DFT results

orthorhombic Cu3MnSe2S2 (Cmm2) by DFT-r2SCAN => atomic volume 21 Å^3/atom
monoclinic thallium thorium plutonium telluride Tl3Th2PuTe6 (C2/m) by r2SCAN+rVV10 => atomic volume 36 Å^3/atom
monoclinic La-Pt-Au compound La6Pt5Au (C2/m) by DFT-r2SCAN => atomic volume 28 Å^3/atom
C10H3Cl6NO (P21) by r2SCAN+rVV10 => atomic volume 15 Å^3/atom; vs experimental value: volume = 15.84 Å³/atom (193 K, diffraction)
rhombohedral scandium technetium oxide Sc6TcO12 (R-3) by DFT-r2SCAN => atomic volume 11 Å^3/atom
orthorhombic potassium plutonium chloride K2Pu2Cl7 (Cmmm) by r2SCAN+rVV10 => atomic volume 30 Å^3/atom
Nb3Mo (P4/mmm) by DFT-r2SCAN => atomic volume 17 Å^3/atom
hexagonal nickel vanadium sulfide NiV4S8 (P63/mmc) by DFT-r2SCAN => atomic volume 16 Å^3/atom
cubic Mg-Zn-Ga compound MgZn4Ga (F-43m) by DFT-r2SCAN => atomic volume 16 Å^3/atom
Ni2CoGa (I4/mmm) by DFT-r2SCAN => atomic volume 11 Å^3/atom
ScCoRhGa (F-43m) by DFT-r2SCAN => atomic volume 14 Å^3/atom
Y2Co2Zn (P4/mbm) by DFT-r2SCAN => atomic volume 19 Å^3/atom
monoclinic manganese niobium vanadium oxide Mn2NbV3O12 (C2/m) by r2SCAN+U => atomic volume 12 Å^3/atom
cubic Ru-Zn compound RuZn6 (Fm-3m) by DFT-r2SCAN => atomic volume 15 Å^3/atom
Rb2TiSeS2 (P-1) by r2SCAN+rVV10 => atomic volume 32 Å^3/atom
orthorhombic Rh-Al compound Rh5Al (Cmmm) by DFT-r2SCAN => atomic volume 14 Å^3/atom